Benchmark for C2H10Cl4N2Zn (P212121)

### Volume
| source | value | notes |
|---|---|---|
| r2SCAN+rVV10 | 12.1 Å³/atom | calculated |
| lab | 12.64 Å³/atom | 298 K, diffraction |